crystal & space group & system & method & result & experiment \\
\hline
anatase HfO2 & I41/amd & temperature: 300 & Boltzmann equation in PET-OMAD (on a structure that the potential relaxed and DFT didn't) & isotropic average of the lattice thermal conductivity κ$_l$ at 300 K from MLP-based BTE calculations 14.62 W/(m K) & HfO2 (monoclinic, P21/c): thermal conductivity 1.14 W/(m K) \\
CaI2 & Pnma & temperature: 300 & Boltzmann equation in PET-MAD, on a structure that the potential relaxed and DFT didn't & isotropic average of the lattice thermal conductivity κ$_l$ at 300 K from MLP-based BTE calculations 1.00 W/(m K); phonon thermal conductivity in the direction of highest conductivity at 300 K from Boltzmann transport calculations with an ML potential 1.67 W/(m K); lowest directional lattice thermal conductivity at 300 K from the Boltzmann transport equation with a machine-learning interatomic potential 0.54 W/(m K); ratio of κ$_L$ along the most conductive direction to that along the least conductive at 300 K (Boltzmann transport, ML interatomic potential) 3.11; mean phonon thermal conductivity κ$_{ph}$ at 300 K for isotopically pure material (Boltzmann transport, machine-learned force field) 1.00 W/(m K); mean relative phonon linewidth at 300 K (BTE, machine-learning potential) 2.9 % & - \\
AuLaO$_2$ & R-3m, #166 & temperature: 300 & Boltzmann equation in PET-MAD (on a structure that the potential relaxed and DFT didn't) & isotropic average of the lattice thermal conductivity κ$_l$ at 300 K from MLP-based BTE calculations 9.80 W/(m K); phonon thermal conductivity in the direction of highest conductivity at 300 K from Boltzmann transport calculations with an ML potential 11.40 W/(m K); lowest directional lattice thermal conductivity at 300 K from the Boltzmann transport equation with a machine-learning interatomic potential 9.10 W/(m K); ratio of κ$_L$ along the most conductive direction to that along the least conductive at 300 K (Boltzmann transport, ML interatomic potential) 1.25; mean phonon thermal conductivity κ$_{ph}$ at 300 K for isotopically pure material (Boltzmann transport, machine-learned force field) 9.80 W/(m K); mean relative phonon linewidth at 300 K (BTE, machine-learning potential) 2.5 % & - \\
S$_6$Ta$_3$Y & P-62m, #189 & temperature: 300 & Boltzmann equation in PET-MAD, on a structure that the potential relaxed and DFT didn't & isotropic average of the lattice thermal conductivity κ$_l$ at 300 K from MLP-based BTE calculations 10.87 W/(m K); phonon thermal conductivity in the direction of highest conductivity at 300 K from Boltzmann transport calculations with an ML potential 13.40 W/(m K); lowest directional lattice thermal conductivity at 300 K from the Boltzmann transport equation with a machine-learning interatomic potential 5.80 W/(m K); ratio of κ$_L$ along the most conductive direction to that along the least conductive at 300 K (Boltzmann transport, ML interatomic potential) 2.31; mean phonon thermal conductivity κ$_{ph}$ at 300 K for isotopically pure material (Boltzmann transport, machine-learned force field) 10.96 W/(m K); mean relative phonon linewidth at 300 K (BTE, machine-learning potential) 0.5 % & - \\
HfLiNSe & R-3m, #166 & temperature: 300 & Boltzmann equation in PET-MAD, on a structure that the potential relaxed and DFT didn't & isotropic average of the lattice thermal conductivity κ$_l$ at 300 K from MLP-based BTE calculations 7.82 W/(m K); phonon thermal conductivity in the direction of highest conductivity at 300 K from Boltzmann transport calculations with an ML potential 9.49 W/(m K); lowest directional lattice thermal conductivity at 300 K from the Boltzmann transport equation with a machine-learning interatomic potential 4.48 W/(m K); ratio of κ$_L$ along the most conductive direction to that along the least conductive at 300 K (Boltzmann transport, ML interatomic potential) 2.12; mean phonon thermal conductivity κ$_{ph}$ at 300 K for isotopically pure material (Boltzmann transport, machine-learned force field) 8.16 W/(m K); mean relative phonon linewidth at 300 K (BTE, machine-learning potential) 1.5 % & - \\
GaInO$_3$ & R-3, #148 & temperature: 300 & Boltzmann equation in PET-OMAD, on a structure that the potential relaxed and DFT didn't & isotropic average of the lattice thermal conductivity κ$_l$ at 300 K from MLP-based BTE calculations 10.44 W/(m K); phonon thermal conductivity in the direction of highest conductivity at 300 K from Boltzmann transport calculations with an ML potential 11.16 W/(m K); lowest directional lattice thermal conductivity at 300 K from the Boltzmann transport equation with a machine-learning interatomic potential 10.08 W/(m K); ratio of κ$_L$ along the most conductive direction to that along the least conductive at 300 K (Boltzmann transport, ML interatomic potential) 1.11; mean phonon thermal conductivity κ$_{ph}$ at 300 K for isotopically pure material (Boltzmann transport, machine-learned force field) 10.47 W/(m K); mean relative phonon linewidth at 300 K (BTE, machine-learning potential) 2.2 % & - \\
AgKNa$_2$O$_2$ & Pnnm, #58 & temperature: 300 & Boltzmann equation in PET-MAD, on a structure that the potential relaxed and DFT didn't & isotropic average of the lattice thermal conductivity κ$_l$ at 300 K from MLP-based BTE calculations 2.55 W/(m K); phonon thermal conductivity in the direction of highest conductivity at 300 K from Boltzmann transport calculations with an ML potential 2.98 W/(m K); lowest directional lattice thermal conductivity at 300 K from the Boltzmann transport equation with a machine-learning interatomic potential 2.03 W/(m K); ratio of κ$_L$ along the most conductive direction to that along the least conductive at 300 K (Boltzmann transport, ML interatomic potential) 1.47; mean phonon thermal conductivity κ$_{ph}$ at 300 K for isotopically pure material (Boltzmann transport, machine-learned force field) 2.56 W/(m K); mean relative phonon linewidth at 300 K (BTE, machine-learning potential) 3.3 % & - \\
AgLa2PaO6 & P63/mmc & temperature: 300 & Boltzmann equation in PET-MAD, on a structure that the potential relaxed and DFT didn't & isotropic average of the lattice thermal conductivity κ$_l$ at 300 K from MLP-based BTE calculations 7.10 W/(m K); phonon thermal conductivity in the direction of highest conductivity at 300 K from Boltzmann transport calculations with an ML potential 10.93 W/(m K); lowest directional lattice thermal conductivity at 300 K from the Boltzmann transport equation with a machine-learning interatomic potential 5.18 W/(m K); ratio of κ$_L$ along the most conductive direction to that along the least conductive at 300 K (Boltzmann transport, ML interatomic potential) 2.11; mean phonon thermal conductivity κ$_{ph}$ at 300 K for isotopically pure material (Boltzmann transport, machine-learned force field) 7.17 W/(m K); mean relative phonon linewidth at 300 K (BTE, machine-learning potential) 2.6 % & - \\
CuGaGe$_2$P$_4$ & I-4, #82 & temperature: 300 & Boltzmann equation in PET-MAD, on a structure that the potential relaxed and DFT didn't & isotropic average of the lattice thermal conductivity κ$_l$ at 300 K from MLP-based BTE calculations 33.66 W/(m K); phonon thermal conductivity in the direction of highest conductivity at 300 K from Boltzmann transport calculations with an ML potential 33.73 W/(m K); lowest directional lattice thermal conductivity at 300 K from the Boltzmann transport equation with a machine-learning interatomic potential 33.51 W/(m K); ratio of κ$_L$ along the most conductive direction to that along the least conductive at 300 K (Boltzmann transport, ML interatomic potential) 1.01; mean phonon thermal conductivity κ$_{ph}$ at 300 K for isotopically pure material (Boltzmann transport, machine-learned force field) 35.51 W/(m K); mean relative phonon linewidth at 300 K (BTE, machine-learning potential) 0.9 % & - \\
N$_2$NaRe & P6$_3$/mmc, #194 & temperature: 300 & Boltzmann equation in PET-MAD (on a structure that the potential relaxed and DFT didn't) & isotropic average of the lattice thermal conductivity κ$_l$ at 300 K from MLP-based BTE calculations 73.00 W/(m K); phonon thermal conductivity in the direction of highest conductivity at 300 K from Boltzmann transport calculations with an ML potential 103.9 W/(m K); lowest directional lattice thermal conductivity at 300 K from the Boltzmann transport equation with a machine-learning interatomic potential 11.1 W/(m K); ratio of κ$_L$ along the most conductive direction to that along the least conductive at 300 K (Boltzmann transport, ML interatomic potential) 9.39; mean phonon thermal conductivity κ$_{ph}$ at 300 K for isotopically pure material (Boltzmann transport, machine-learned force field) 75.60 W/(m K); mean relative phonon linewidth at 300 K (BTE, machine-learning potential) 0.6 % & - \\
LaBiS3 & Pnma & temperature: 300 & Boltzmann equation in PET-MAD, on a structure that the potential relaxed and DFT didn't & isotropic average of the lattice thermal conductivity κ$_l$ at 300 K from MLP-based BTE calculations 1.23 W/(m K); phonon thermal conductivity in the direction of highest conductivity at 300 K from Boltzmann transport calculations with an ML potential 2.23 W/(m K); lowest directional lattice thermal conductivity at 300 K from the Boltzmann transport equation with a machine-learning interatomic potential 0.59 W/(m K); ratio of κ$_L$ along the most conductive direction to that along the least conductive at 300 K (Boltzmann transport, ML interatomic potential) 3.80; mean phonon thermal conductivity κ$_{ph}$ at 300 K for isotopically pure material (Boltzmann transport, machine-learned force field) 1.23 W/(m K); mean relative phonon linewidth at 300 K (BTE, machine-learning potential) 4.4 % & - \\
GeO$_4$Ti & Cmmm, #65 & temperature: 300 & Boltzmann equation in PET-MAD (on a structure that the potential relaxed and DFT didn't) & isotropic average of the lattice thermal conductivity κ$_l$ at 300 K from MLP-based BTE calculations 17.90 W/(m K); phonon thermal conductivity in the direction of highest conductivity at 300 K from Boltzmann transport calculations with an ML potential 25.00 W/(m K); lowest directional lattice thermal conductivity at 300 K from the Boltzmann transport equation with a machine-learning interatomic potential 13.2 W/(m K); ratio of κ$_L$ along the most conductive direction to that along the least conductive at 300 K (Boltzmann transport, ML interatomic potential) 1.90; mean phonon thermal conductivity κ$_{ph}$ at 300 K for isotopically pure material (Boltzmann transport, machine-learned force field) 18.20 W/(m K); mean relative phonon linewidth at 300 K (BTE, machine-learning potential) 2.5 % & - \\
B$_2$PdS$_4$ & I4/m, #87 & temperature: 300 & Boltzmann equation in PET-MAD, on a structure that the potential relaxed and DFT didn't & isotropic average of the lattice thermal conductivity κ$_l$ at 300 K from MLP-based BTE calculations 39.22 W/(m K); phonon thermal conductivity in the direction of highest conductivity at 300 K from Boltzmann transport calculations with an ML potential 49.62 W/(m K); lowest directional lattice thermal conductivity at 300 K from the Boltzmann transport equation with a machine-learning interatomic potential 34.01 W/(m K); ratio of κ$_L$ along the most conductive direction to that along the least conductive at 300 K (Boltzmann transport, ML interatomic potential) 1.46; mean phonon thermal conductivity κ$_{ph}$ at 300 K for isotopically pure material (Boltzmann transport, machine-learned force field) 42.16 W/(m K); mean relative phonon linewidth at 300 K (BTE, machine-learning potential) 0.4 % & - \\
GeLi$_2$S$_4$Sr & I-42m, #121 & temperature: 300 & Boltzmann equation in PET-MAD, on a structure that the potential relaxed and DFT didn't & isotropic average of the lattice thermal conductivity κ$_l$ at 300 K from MLP-based BTE calculations 3.04 W/(m K); phonon thermal conductivity in the direction of highest conductivity at 300 K from Boltzmann transport calculations with an ML potential 3.29 W/(m K); lowest directional lattice thermal conductivity at 300 K from the Boltzmann transport equation with a machine-learning interatomic potential 2.53 W/(m K); ratio of κ$_L$ along the most conductive direction to that along the least conductive at 300 K (Boltzmann transport, ML interatomic potential) 1.30; mean phonon thermal conductivity κ$_{ph}$ at 300 K for isotopically pure material (Boltzmann transport, machine-learned force field) 3.08 W/(m K); mean relative phonon linewidth at 300 K (BTE, machine-learning potential) 2.3 % & - \\
Cs$_2$F$_4$Mg & I4/mmm, #139 & temperature: 300 & Boltzmann equation in PET-MAD, on a structure that the potential relaxed and DFT didn't & isotropic average of the lattice thermal conductivity κ$_l$ at 300 K from MLP-based BTE calculations 2.20 W/(m K); phonon thermal conductivity in the direction of highest conductivity at 300 K from Boltzmann transport calculations with an ML potential 2.83 W/(m K); lowest directional lattice thermal conductivity at 300 K from the Boltzmann transport equation with a machine-learning interatomic potential 0.93 W/(m K); ratio of κ$_L$ along the most conductive direction to that along the least conductive at 300 K (Boltzmann transport, ML interatomic potential) 3.06; mean phonon thermal conductivity κ$_{ph}$ at 300 K for isotopically pure material (Boltzmann transport, machine-learned force field) 2.21 W/(m K); mean relative phonon linewidth at 300 K (BTE, machine-learning potential) 4.5 % & - \\
PbB2O3F2 & P31m & temperature: 300 & Boltzmann equation in PET-OMat (on a structure that the potential relaxed and DFT didn't) & isotropic average of the lattice thermal conductivity κ$_l$ at 300 K from MLP-based BTE calculations 6.30 W/(m K); phonon thermal conductivity in the direction of highest conductivity at 300 K from Boltzmann transport calculations with an ML potential 7.60 W/(m K); lowest directional lattice thermal conductivity at 300 K from the Boltzmann transport equation with a machine-learning interatomic potential 3.60 W/(m K); ratio of κ$_L$ along the most conductive direction to that along the least conductive at 300 K (Boltzmann transport, ML interatomic potential) 2.14; mean phonon thermal conductivity κ$_{ph}$ at 300 K for isotopically pure material (Boltzmann transport, machine-learned force field) 6.40 W/(m K); mean relative phonon linewidth at 300 K (BTE, machine-learning potential) 1.4 % & - \\
O$_8$P$_2$SiSr & P-3, #147 & temperature: 300 & Boltzmann equation in PET-MAD (on a structure that the potential relaxed and DFT didn't) & isotropic average of the lattice thermal conductivity κ$_l$ at 300 K from MLP-based BTE calculations 4.30 W/(m K); phonon thermal conductivity in the direction of highest conductivity at 300 K from Boltzmann transport calculations with an ML potential 5.40 W/(m K); lowest directional lattice thermal conductivity at 300 K from the Boltzmann transport equation with a machine-learning interatomic potential 2.00 W/(m K); ratio of κ$_L$ along the most conductive direction to that along the least conductive at 300 K (Boltzmann transport, ML interatomic potential) 2.74; mean phonon thermal conductivity κ$_{ph}$ at 300 K for isotopically pure material (Boltzmann transport, machine-learned force field) 4.30 W/(m K); mean relative phonon linewidth at 300 K (BTE, machine-learning potential) 2.7 % & - \\
O$_6$SY$_2$ & C2/c, #15 & temperature: 300 & Boltzmann equation in PET-MAD, on a structure that the potential relaxed and DFT didn't & isotropic average of the lattice thermal conductivity κ$_l$ at 300 K from MLP-based BTE calculations 4.16 W/(m K); phonon thermal conductivity in the direction of highest conductivity at 300 K from Boltzmann transport calculations with an ML potential 5.28 W/(m K); lowest directional lattice thermal conductivity at 300 K from the Boltzmann transport equation with a machine-learning interatomic potential 2.76 W/(m K); ratio of κ$_L$ along the most conductive direction to that along the least conductive at 300 K (Boltzmann transport, ML interatomic potential) 1.91; mean phonon thermal conductivity κ$_{ph}$ at 300 K for isotopically pure material (Boltzmann transport, machine-learned force field) 4.19 W/(m K); mean relative phonon linewidth at 300 K (BTE, machine-learning potential) 1.8 % & - \\
ClNTh & P4/nmm, #129 & temperature: 300 & Boltzmann equation in PET-MAD, on a structure that the potential relaxed and DFT didn't & isotropic average of the lattice thermal conductivity κ$_l$ at 300 K from MLP-based BTE calculations 9.32 W/(m K); phonon thermal conductivity in the direction of highest conductivity at 300 K from Boltzmann transport calculations with an ML potential 12.97 W/(m K); lowest directional lattice thermal conductivity at 300 K from the Boltzmann transport equation with a machine-learning interatomic potential 2.00 W/(m K); ratio of κ$_L$ along the most conductive direction to that along the least conductive at 300 K (Boltzmann transport, ML interatomic potential) 6.48; mean phonon thermal conductivity κ$_{ph}$ at 300 K for isotopically pure material (Boltzmann transport, machine-learned force field) 9.41 W/(m K); mean relative phonon linewidth at 300 K (BTE, machine-learning potential) 1.3 % & - \\
GeLuNa & F-43m, #216 & temperature: 300, grain: 50 & Boltzmann equation in PET-OMat, on a structure that the potential relaxed and DFT didn't & isotropic average of the lattice thermal conductivity κ$_l$ at 300 K from MLP-based BTE calculations 7.11 W/(m K); phonon thermal conductivity in the direction of highest conductivity at 300 K from Boltzmann transport calculations with an ML potential 7.11 W/(m K); lowest directional lattice thermal conductivity at 300 K from the Boltzmann transport equation with a machine-learning interatomic potential 7.11 W/(m K); ratio of κ$_L$ along the most conductive direction to that along the least conductive at 300 K (Boltzmann transport, ML interatomic potential) 1.00; mean phonon thermal conductivity κ$_{ph}$ at 300 K for isotopically pure material (Boltzmann transport, machine-learned force field) 7.14 W/(m K); mean relative phonon linewidth at 300 K (BTE, machine-learning potential) 2.5 % & - \\
CeN$_2$TeTh & P4/mmm, #123 & temperature: 300 & Boltzmann equation in PET-OMat, on a structure that the potential relaxed and DFT didn't & isotropic average of the lattice thermal conductivity κ$_l$ at 300 K from MLP-based BTE calculations 7.39 W/(m K); phonon thermal conductivity in the direction of highest conductivity at 300 K from Boltzmann transport calculations with an ML potential 10.35 W/(m K); lowest directional lattice thermal conductivity at 300 K from the Boltzmann transport equation with a machine-learning interatomic potential 1.46 W/(m K); ratio of κ$_L$ along the most conductive direction to that along the least conductive at 300 K (Boltzmann transport, ML interatomic potential) 7.11; mean phonon thermal conductivity κ$_{ph}$ at 300 K for isotopically pure material (Boltzmann transport, machine-learned force field) 7.51 W/(m K); mean relative phonon linewidth at 300 K (BTE, machine-learning potential) 1.5 % & - \\
Li2Ge2O5 & Ccc2 & temperature: 300 & Boltzmann equation in PET-MAD, on a structure that the potential relaxed and DFT didn't & isotropic average of the lattice thermal conductivity κ$_l$ at 300 K from MLP-based BTE calculations 3.17 W/(m K); mean phonon thermal conductivity κ$_{ph}$ at 300 K for isotopically pure material (Boltzmann transport, machine-learned force field) 3.20 W/(m K); mean relative phonon linewidth at 300 K (BTE, machine-learning potential) 4.9 %; coherence (tunnelling) conductivity normalised to total κ$_L$ at 300 K (BTE, MLIP force constants) 14 %; four-phonon scattering rate normalized to the total rate for heat-carrying phonons at 300 K (BTE with MLP force constants) 32 %; MLIP-BTE mean free path Λ$_{50}$ at 50% thermal conductivity accumulation at 300 K 24.3 nm & - \\
Ho$_2$O$_3$SbY & C2/m, #12 & temperature: 300 & Boltzmann equation in PET-OMat, on a structure that the potential relaxed and DFT didn't & isotropic average of the lattice thermal conductivity κ$_l$ at 300 K from MLP-based BTE calculations 1.57 W/(m K); phonon thermal conductivity in the direction of highest conductivity at 300 K from Boltzmann transport calculations with an ML potential 1.99 W/(m K); lowest directional lattice thermal conductivity at 300 K from the Boltzmann transport equation with a machine-learning interatomic potential 1.17 W/(m K); ratio of κ$_L$ along the most conductive direction to that along the least conductive at 300 K (Boltzmann transport, ML interatomic potential) 1.70; mean phonon thermal conductivity κ$_{ph}$ at 300 K for isotopically pure material (Boltzmann transport, machine-learned force field) 1.57 W/(m K); mean relative phonon linewidth at 300 K (BTE, machine-learning potential) 6.7 % & - \\
CaP$_2$Zn$_2$ & P-3m1, #164 & temperature: 300 & Boltzmann equation in PET-MAD, on a structure that the potential relaxed and DFT didn't & isotropic average of the lattice thermal conductivity κ$_l$ at 300 K from MLP-based BTE calculations 6.55 W/(m K); phonon thermal conductivity in the direction of highest conductivity at 300 K from Boltzmann transport calculations with an ML potential 7.19 W/(m K); lowest directional lattice thermal conductivity at 300 K from the Boltzmann transport equation with a machine-learning interatomic potential 5.28 W/(m K); ratio of κ$_L$ along the most conductive direction to that along the least conductive at 300 K (Boltzmann transport, ML interatomic potential) 1.36; mean phonon thermal conductivity κ$_{ph}$ at 300 K for isotopically pure material (Boltzmann transport, machine-learned force field) 6.82 W/(m K); mean relative phonon linewidth at 300 K (BTE, machine-learning potential) 2.2 % & thermal conductivity 3.3 W/(m K) (295 K, experimental lattice thermal conductivity) \\
Hg$_2$O$_8$Pt$_3$ & R-3m, #166 & temperature: 300 & Boltzmann equation in PET-MAD, on a structure that the potential relaxed and DFT didn't & isotropic average of the lattice thermal conductivity κ$_l$ at 300 K from MLP-based BTE calculations 8.71 W/(m K); phonon thermal conductivity in the direction of highest conductivity at 300 K from Boltzmann transport calculations with an ML potential 10.88 W/(m K); lowest directional lattice thermal conductivity at 300 K from the Boltzmann transport equation with a machine-learning interatomic potential 4.36 W/(m K); ratio of κ$_L$ along the most conductive direction to that along the least conductive at 300 K (Boltzmann transport, ML interatomic potential) 2.49; mean phonon thermal conductivity κ$_{ph}$ at 300 K for isotopically pure material (Boltzmann transport, machine-learned force field) 8.77 W/(m K); mean relative phonon linewidth at 300 K (BTE, machine-learning potential) 0.9 % & - \\
GePtSe & P2$_1$3, #198 & temperature: 300 & Boltzmann equation in PET-MAD, on a structure that the potential relaxed and DFT didn't & isotropic average of the lattice thermal conductivity κ$_l$ at 300 K from MLP-based BTE calculations 17.66 W/(m K); phonon thermal conductivity in the direction of highest conductivity at 300 K from Boltzmann transport calculations with an ML potential 17.66 W/(m K); lowest directional lattice thermal conductivity at 300 K from the Boltzmann transport equation with a machine-learning interatomic potential 17.66 W/(m K); ratio of κ$_L$ along the most conductive direction to that along the least conductive at 300 K (Boltzmann transport, ML interatomic potential) 1.00; mean phonon thermal conductivity κ$_{ph}$ at 300 K for isotopically pure material (Boltzmann transport, machine-learned force field) 18.19 W/(m K); mean relative phonon linewidth at 300 K (BTE, machine-learning potential) 0.3 % & - \\
Cu$_2$MgS$_4$Ti & P-42m, #111 & temperature: 300 & Boltzmann equation in PET-MAD, on a structure that the potential relaxed and DFT didn't & isotropic average of the lattice thermal conductivity κ$_l$ at 300 K from MLP-based BTE calculations 5.03 W/(m K); phonon thermal conductivity in the direction of highest conductivity at 300 K from Boltzmann transport calculations with an ML potential 5.30 W/(m K); lowest directional lattice thermal conductivity at 300 K from the Boltzmann transport equation with a machine-learning interatomic potential 4.47 W/(m K); ratio of κ$_L$ along the most conductive direction to that along the least conductive at 300 K (Boltzmann transport, ML interatomic potential) 1.19; mean phonon thermal conductivity κ$_{ph}$ at 300 K for isotopically pure material (Boltzmann transport, machine-learned force field) 5.07 W/(m K); mean relative phonon linewidth at 300 K (BTE, machine-learning potential) 2.7 % & - \\
Ce$_2$NOSb & P4$_2$/mmc, #131 & temperature: 300 & Boltzmann equation in PET-OMat, on a structure that the potential relaxed and DFT didn't & isotropic average of the lattice thermal conductivity κ$_l$ at 300 K from MLP-based BTE calculations 5.91 W/(m K); phonon thermal conductivity in the direction of highest conductivity at 300 K from Boltzmann transport calculations with an ML potential 8.00 W/(m K); lowest directional lattice thermal conductivity at 300 K from the Boltzmann transport equation with a machine-learning interatomic potential 1.72 W/(m K); ratio of κ$_L$ along the most conductive direction to that along the least conductive at 300 K (Boltzmann transport, ML interatomic potential) 4.65; mean phonon thermal conductivity κ$_{ph}$ at 300 K for isotopically pure material (Boltzmann transport, machine-learned force field) 5.94 W/(m K); mean relative phonon linewidth at 300 K (BTE, machine-learning potential) 1.7 % & - \\
AcTaO4 & Cmc21 & temperature: 300 & Boltzmann equation in PET-MAD, on a structure that the potential relaxed and DFT didn't & isotropic average of the lattice thermal conductivity κ$_l$ at 300 K from MLP-based BTE calculations 2.39 W/(m K); phonon thermal conductivity in the direction of highest conductivity at 300 K from Boltzmann transport calculations with an ML potential 3.84 W/(m K); lowest directional lattice thermal conductivity at 300 K from the Boltzmann transport equation with a machine-learning interatomic potential 1.27 W/(m K); ratio of κ$_L$ along the most conductive direction to that along the least conductive at 300 K (Boltzmann transport, ML interatomic potential) 3.03; mean phonon thermal conductivity κ$_{ph}$ at 300 K for isotopically pure material (Boltzmann transport, machine-learned force field) 2.39 W/(m K); mean relative phonon linewidth at 300 K (BTE, machine-learning potential) 4.4 % & - \\
HfO$_3$Sr & Pnma, #62 & temperature: 300 & Boltzmann equation in PET-MAD, on a structure that the potential relaxed and DFT didn't & isotropic average of the lattice thermal conductivity κ$_l$ at 300 K from MLP-based BTE calculations 4.31 W/(m K); phonon thermal conductivity in the direction of highest conductivity at 300 K from Boltzmann transport calculations with an ML potential 4.60 W/(m K); lowest directional lattice thermal conductivity at 300 K from the Boltzmann transport equation with a machine-learning interatomic potential 3.92 W/(m K); ratio of κ$_L$ along the most conductive direction to that along the least conductive at 300 K (Boltzmann transport, ML interatomic potential) 1.17; mean phonon thermal conductivity κ$_{ph}$ at 300 K for isotopically pure material (Boltzmann transport, machine-learned force field) 4.32 W/(m K); mean relative phonon linewidth at 300 K (BTE, machine-learning potential) 2.6 % & thermal conductivity 4.54 W/(m K) (orthorhombic perovskite, ceramic, 298 K, 91% dense, laser flash) \\
AuBeS$_3$Sc & R-3m, #166 & temperature: 300 & Boltzmann equation in PET-OMAD, on a structure that the potential relaxed and DFT didn't & isotropic average of the lattice thermal conductivity κ$_l$ at 300 K from MLP-based BTE calculations 6.56 W/(m K); mean phonon thermal conductivity κ$_{ph}$ at 300 K for isotopically pure material (Boltzmann transport, machine-learned force field) 6.63 W/(m K); mean relative phonon linewidth at 300 K (BTE, machine-learning potential) 3.0 %; coherence (tunnelling) conductivity normalised to total κ$_L$ at 300 K (BTE, MLIP force constants) 3 %; four-phonon scattering rate normalized to the total rate for heat-carrying phonons at 300 K (BTE with MLP force constants) 9 %; MLIP-BTE mean free path Λ$_{50}$ at 50% thermal conductivity accumulation at 300 K 21.3 nm & - \\
LaPaN2Se & I4mm & temperature: 300 & Boltzmann equation in PET-MAD, on a structure that the potential relaxed and DFT didn't & isotropic average of the lattice thermal conductivity κ$_l$ at 300 K from MLP-based BTE calculations 7.32 W/(m K); phonon thermal conductivity in the direction of highest conductivity at 300 K from Boltzmann transport calculations with an ML potential 10.17 W/(m K); lowest directional lattice thermal conductivity at 300 K from the Boltzmann transport equation with a machine-learning interatomic potential 1.62 W/(m K); ratio of κ$_L$ along the most conductive direction to that along the least conductive at 300 K (Boltzmann transport, ML interatomic potential) 6.28; mean phonon thermal conductivity κ$_{ph}$ at 300 K for isotopically pure material (Boltzmann transport, machine-learned force field) 7.36 W/(m K); mean relative phonon linewidth at 300 K (BTE, machine-learning potential) 1.8 % & - \\